{"formula": "Hg3Se2Te", "sg": "P3m1", "case": "on the lattice of Cd3Se2Te", "xc": "Stillinger-Weber (force field)", "softest optical mode frequency at q = 0 (negative if unstable) [1/cm]": 20.09}
{"formula": "Mg2Ge2P3As", "sg": "C2", "xc": "DFT-HSE06", "calculated E_g [eV]": 2.03}
{"formula": "CGe3Si6", "sg": "Cm", "case": "uniaxial [001] strain of +1.5%", "xc": "DFT-HSE06", "mean atomic volume [A^3/atom]": 18.9}
{"formula": "ordered Cd0.5Zn0.5PbAs2", "sg": "I-4", "xc": "PET-OMAD-S (machine-learned potential)", "ΔH_f [eV per atom]": 0.07}
{"formula": "K2Se2Zn", "sg": "Ibam", "xc": "DFT-r2SCAN", "calculated lowest direct bandgap [eV]": 2.793, "measured": "band gap 3.4 eV (powder, diffuse reflectance)"}
{"formula": "BeCa3N2O", "sg": "P4/mmm", "xc": "DFT-HSE06", "C13 [GPa]": 50.26, "C33 [GPa]": 223.3, "C44 [GPa]": 27.00, "Poisson's ratio from the Hill-averaged bulk and shear moduli": 0.284, "longitudinal acoustic velocity (polycrystalline average) [km/s]": 7.538, "polycrystalline transverse sound velocity [km/s]": 4.136}
{"formula": "Hf2Se3Te3Ti", "sg": "P3m1", "case": "pressurized to 2 GPa", "xc": "rVV10", "softest optical mode frequency at q = 0 (negative if unstable) [1/cm]": 23.66}
{"formula": "CoInIrTi", "sg": "F-43m", "xc": "SevenNet-l3i5 (machine-learned potential)", "bulk modulus B [GPa]": 171}
{"formula": "Cd2Sn2P3Sb", "sg": "C2", "xc": "DFT-r2SCAN", "d_min(Cd–first shell) [Å]": 2.571, "first-shell Cd bond distance (max.) [Å]": 2.797}
{"formula": "AgAl2CuTe4", "sg": "I-4", "xc": "HISS+SOC", "calculated E_g [eV]": 2.25}
{"formula": "As2W", "sg": "C2/m", "case": "-1% biaxial strain parallel to (001)", "xc": "MS-B86bl", "density of states within about 0.2 eV of the Fermi energy [states/eV per atom]": 0.351, "strain energy per atom [meV atom⁻¹]": 3.438, "average in-plane normal stress (+ tensile, − compressive) [GPa]": -3.273}
{"formula": "Al2LaPt2Sc", "sg": "P-3m1", "case": "pressurized to 4 GPa", "xc": "DFT-HSE06", "density of states within about 0.2 eV of the Fermi energy [states/eV per atom]": 0.456}
{"formula": "Ag2Rb2S4Th", "sg": "C2/m", "xc": "DFT-PBEsol", "remark": "without LO-TO splitting", "highest optical phonon frequency at Γ [1/cm]": 283}
{"formula": "NbO4Sc", "sg": "F-43m", "case": "in the AlNbO4 lattice", "xc": "DFT-HSE06", "calculated E_g [eV]": 6.60, "measured": "unstrained NbO4Sc (monoclinic wolframite-type, P2/c): band gap 4.8 eV (powder, UV-vis diffuse reflectance)"}
{"formula": "NiPtAl2", "sg": "Fm-3m", "case": "on the lattice of NiCuAl2", "xc": "rSCAN", "net magnetic moment μ [μB/atom]": 0.00}
{"formula": "InNaO2", "sg": "R-3m", "xc": "r2SCAN+D4", "static dielectric constant": 9.5}